Within BEEF-vdW, Al3Se2 in R-3m, no. 166 is found to have an average volume per atom of 20.5 Å3/atom. Within LDA, Cd2HgZnTe4 in Pm, no. 6 is found to have an average volume per atom of 32.0 Å3/atom. Ti3Au2In in P4/mmm (at 16 GPa) was studied in HSE06 (remark: doubtful), where its average volume per atom equals 16.0 Å3/atom. CaMgSb in I4/mmm, no. 139 was studied in BEEF-vdW, where its average volume per atom equals 27.4 Å3/atom. Ru3Ni in P4/mmm was studied in PBEsol, where its average volume per atom equals 12.7 Å3/atom. InGa4P3Sb2 in Imm2, no. 44 (-0.8% uniaxial strain along [001]) was studied in SevenNet-0 (machine-learned potential), where its average volume per atom equals 25.0 Å3/atom. SnPb2TeO4Br2 in Amm2 (-1.2% biaxial strain in the (100) plane) was studied in r²SCAN, where its average volume per atom equals 20.0 Å3/atom. Sn2Ge2SSe3 in I4/mmm, no. 139 (at 4 GPa) was studied in PET-OMat-S (machine-learned potential), where its average volume per atom equals 23.1 Å3/atom. Within HSE06, Mn5Fe2Ni7 in P4/mmm, no. 123 is found to have an average volume per atom of 12.8 Å3/atom. Within SevenNet-l3i5 (machine-learned potential), CaGa2Sb in P4/mmm is found to have an average volume per atom of 23.9 Å3/atom. In experiments on WB2 (P63/mmc), the volume is 8.91 Å³/atom (diffraction). Within r²SCAN, hP12-WB2 in P63/mmc, no. 194 is found to have an average volume per atom of 9.1 Å3/atom. In the lab, CuMoO4 (P-1) shows a volume of 11.13 Å³/atom (diffraction). Within r²SCAN, CuMoO4-III in P-1, no. 2 is found to have an average volume per atom of 11.1 Å3/atom. Ta2CrCu in P4/mmm, no. 123 was studied in HISS, where its average volume per atom equals 14.8 Å3/atom. Within r²SCAN+rVV10, W2SSeTe2 in P3m1 is found to have an average volume per atom of 22.4 Å3/atom. Within PBEsol, ordered SrSi0.25Ge0.75 in Cm, no. 8 is found to have an average volume per atom of 27.6 Å3/atom. CoGe in F-43m was studied in r²SCAN+rVV10, where its average volume per atom equals 17.5 Å3/atom. HgTlN3O6 in R3, no. 146 was studied in MACE-MPA-0 (machine-learned potential), where its average volume per atom equals 15.4 Å3/atom. Within SevenNet-0 (machine-learned potential), BaAg2MnS4 in I222 (remark: doubtful: it relaxed to a cell whose proportions differ from the given one's by over 8%) is found to have an average volume per atom of 23.2 Å3/atom. Within HSE06, Pt7Ge3Si in P-6m2, no. 187 is found to have an average volume per atom of 15.8 Å3/atom. Within PBEsol, WPt2Co in Cmcm, no. 63 is found to have an average volume per atom of 13.8 Å3/atom. Mg2Al in C2/c was studied in revTPSS, where its average volume per atom equals 20.1 Å3/atom. Within SevenNet-0 (machine-learned potential), HfZr5Se6 in P-62m, no. 189 is found to have an average volume per atom of 23.3 Å3/atom. Within PBEsol, CoNi2In3 in P-3m1, no. 164 is found to have an average volume per atom of 14.8 Å3/atom. La3LuNi4Sn2 in Amm2, no. 38 was studied in PET-OMat-S (machine-learned potential), where its average volume per atom equals 21.6 Å3/atom.